{"compound": "CrB-type CaSi", "space_group": "Cmcm", "method": "GGA-PBEsol", "volume per atom [Å^3/atom]": 23.1, "experiment": "volume = 24.22 Å³/atom (diffraction)"}
{"compound": "Mn1 N2 Na2", "space_group": "P-3m1", "method": "PET-OMat-S (machine-learned potential)", "volume per atom [Å^3/atom]": 13.6}